monoclinic NaCrO(PO4) (#15) by HSE → calculated band gap 1.36 eV
orthorhombic LaCo2Al5 (#71) by r²SCAN → shear modulus 57.9 GPa, Young's modulus 145 GPa, Poisson ratio 0.25, density 4.81 g/cm³, hydrostatic bulk modulus 94.4 GPa, universal anisotropy index 0.39
tetragonal KBa2Cr2F11 (#139) by r2SCAN+U → electrons per atom (filled shells, K 3p) 6.0, band centre from the valence band top (filled shells, K 3p) -11.64 eV, electrons per atom (filled shells, Ba 5p) 5.9, band centre from the valence band top (filled shells, Ba 5p) -10.51 eV, electrons per atom (filled shells, Cr 3d) 3.9, band centre from the valence band top (filled shells, Cr 3d) -2.01 eV
orthorhombic Ba2PuO3 (#36) by r2SCAN shifted to the HSE06 gap → calculated onset above band gap 0.27 eV, onset of direct absorption at 10 per μm 1.56 eV, direct absorption at 589 nm 22 per μm, efficiency of an ideal solar cell 0.5 μm thick by direct absorption 24.3 %
monoclinic C2H10Cl2N2 (#14) by r2SCAN+rVV10 → volume 9.1 Å³/atom [measured: volume 9.33 Å³/atom (100 K, diffraction)]
TiFePt6 (P4/mmm) by r²SCAN → volume 14.8 Å³/atom
tetragonal Ta5W4Al (#123) by r²SCAN → volume 16.8 Å³/atom
tetragonal Ba2MgCu3Sb4 (#115) by r2SCAN+rVV10 (remark: metallic, and in good metals electrons carry most of the heat) → bulk over shear modulus 1.77, longitudinal sound speed 4.01 km/s, transverse sound speed 2.27 km/s, mean sound speed 2.53 km/s, Debye temperature 259 K, minimum lattice thermal conductivity 0.56 W/(m K)
Pt3GeBi2 (Cmcm) by r²SCAN → states at Fermi level with spin-orbit coupling 0.39 per eV per atom
orthorhombic LaBS3 (#33) by r2SCAN shifted to the HSE06 gap → refractive index at long wavelengths 2.41, electronic permittivity 5.80, refractive index at 589 nm 2.53, birefringence at long wavelengths 0.101, birefringence at 589 nm 0.113, Abbe number 15
trigonal Cr3TeI7 (#156) by HSE → sizes of the largest moments within atomic spheres (Cr) 3.27 μB, sizes of the largest moments within atomic spheres (Te) 0.35 μB, sizes of the largest moments within atomic spheres (I) 0.10 μB
triclinic C11H10ClNO2S (#2) by r2SCAN+rVV10 → electron mass (along a) 2.8 m_e, electron mass (at 8° from the normal to the ac plane) 12 m_e
orthorhombic RbCaZrF7 (#63) by r²SCAN → formation energy -3.96 eV/atom
monoclinic KLi3U2Se6 (#12) by r2SCAN+rVV10 → field gradient Vzz (K) -1.40 ×10²¹ V/m², field gradient's asymmetry (K) 0.29, quadrupole coupling size (K) 2.05 MHz, highest NQR line (K) 1.04 MHz
monoclinic RbKCO3 (#15) by r2SCAN shifted to the HSE06 gap → onset of direct absorption at 1 per μm 7.16 eV, calculated onset above band gap 1.43 eV, onset of direct absorption at 10 per μm 8.36 eV, direct absorption at 589 nm 0.00 per μm, efficiency of an ideal solar cell 0.5 μm thick by direct absorption 0.0 %
tetragonal Bi2IrO6 (#136) by r²SCAN → calculated band gap 0.00 eV
monoclinic BaTlInAs2 (#12) by r2SCAN+rVV10 shifted to the HSE06 gap → refractive index at 589 nm (along b) 3.90, refractive index at 589 nm (at 11° from c) 4.21, refractive index at 589 nm (at 43° from a) 4.32
trigonal Na3MoCl6 (#163) by r2SCAN+U+rVV10 → electrons per atom (filled shells, Mo 4d) 4.5, band centre from the valence band top (filled shells, Mo 4d) -2.42 eV, electrons per atom (filled shells, Cl 3p) 5.6, band centre from the valence band top (filled shells, Cl 3p) -2.06 eV
tetragonal YZr2Ag (#99) by r²SCAN → magnetic moment 0.15 μB/atom
tetragonal Ta2Mo (#123) by r²SCAN → interband ε2 (0.5 eV) 72, interband ε2 (0.75 eV) 57, interband ε2 (1 eV) 35, interband ε2 (1.25 eV) 21, interband ε2 (1.5 eV) 19, interband ε2 (2 eV) 18
Mg5MnSe6 (C2/m) by r2SCAN shifted to the HSE06 gap → calculated onset above band gap 0.68 eV, onset of direct absorption at 10 per μm 3.83 eV, direct absorption at 589 nm 0.00 per μm, efficiency of an ideal solar cell 0.5 μm thick by direct absorption 2.6 %
orthorhombic Ni5RhPt6 (#71) by r²SCAN → magnetisation 0.55 T, spin polarisation at Fermi level -49 %
FeGeO (Amm2) by r²SCAN → volume 13.1 Å³/atom
trigonal Sc3Zn2Ga (#164) by r²SCAN → electrons per atom (filled shells, Ga 4p) 3.0, band centre from the Fermi level (filled shells, Ga 4p) -2.26 eV
triclinic Ba3Sb2O6 (#2) by r2SCAN with spin–orbit coupling → valence spin splitting 0.00 meV, valence spin splitting coefficient α 0.00 eV Å, conduction spin splitting 0.00 meV, conduction spin splitting coefficient α 0.00 eV Å
RbKAl2Cl8 (R-3) by r2SCAN+rVV10 shifted to the HSE06 gap → refractive index at long wavelengths 1.60, electronic permittivity 2.57, refractive index at 589 nm 1.62, birefringence at long wavelengths 0.002, birefringence at 589 nm 0.002, Abbe number 53
CaN2F2 (C2/m) by r2SCAN+rVV10 (remark: elastically unstable) → density 2.12 g/cm³
tetragonal ScRu2Al (#123) by r²SCAN → nearest neighbours (Ru–Al) 2.68 Å, nearest neighbours (Sc–Ru) 2.68 Å
tetragonal Hf4VRu5 (#123) by r²SCAN → field gradient Vzz (V) -4.96 ×10²¹ V/m², field gradient's asymmetry (V) 0.16, quadrupole coupling size (V) 6.24 MHz, highest NQR line (V) 1.33 MHz
Cs2Pu3S6 (C2/m) by r2SCAN+rVV10 → mean Bader basin volume (Cs) 38.0 Å³, mean Bader basin volume (Pu) 20.0 Å³, mean Bader basin volume (S) 32.8 Å³
orthorhombic Sr5CaZn6 (#65) by r²SCAN → width of hyperbolic range 0.00 eV, mean interband ε2 from 800 to 2500 nm 26
tetragonal Fr2NiO2 (#139) by r2SCAN+U+rVV10 → electron effective mass 22.00 m_e